Task: estimate the HSE06@PBE result for hexagonal cesium oxide (Cs2O) (P63/mmc).
Answer: calculated Eg (direct) 2.532 eV
When Cs2O (R-3m) is measured, the smallest direct gap is 2.2 eV (powder, 4.2 K, optical absorption).

Q: What does HSE06@PBE give for CdI2-type magnesium bromide ((0001) biaxial strain, ε = +1%)?
A: The calculated bandgap energy is 5.4 eV.
As measured, unstrained MgBr2 (P-3m1) has a band gap of 8.2 eV.

Task: estimate the DFT-PBE result for Na2CoFeO4 (P-3m1).
Answer: average volume per atom 10 Å3/atom

Q: What does HSE06@PBE give for Li4NCl (R-3m) (-1% biaxial strain in the (0001) plane)?
A: The calculated bandgap energy is 2.8 eV.

Task: estimate the PBE+rVV10L result for PbSiN2 (P3m1) (+1% biaxial strain in the (0001) plane, other dimensions held) (remark: doubtful).
Answer: electron effective mass m* 0.59 m0

Task: estimate the HSE06@PBE result for trigonal ordered In0.25Ga0.75Se0.75S0.25 (P3m1) (under 3 GPa pressure).
Answer: calculated bandgap energy 1.4 eV

Task: estimate the DFT-PBEsol result for rhombohedral Co2Ni2Pt (R3m) ((11-20) biaxial strain, ε = +1.2%).
Answer: mean density of states in a window of roughly ±0.2 eV centred on EF 1.241 states/eV per atom, spin polarization near EF -72.39 %, highest spin moment of any atom 1.791 Bohr magnetons, E(ε) − E(0) 4.868 meV/atom and average in-plane normal stress (+ tensile, − compressive) 5.418 GPa

Task: estimate the PET-OMat-S (machine-learned potential) result for GeMoCSn (Pmm2).
Answer: lowest zone-center optical phonon frequency (negative if imaginary) 59.59 1/cm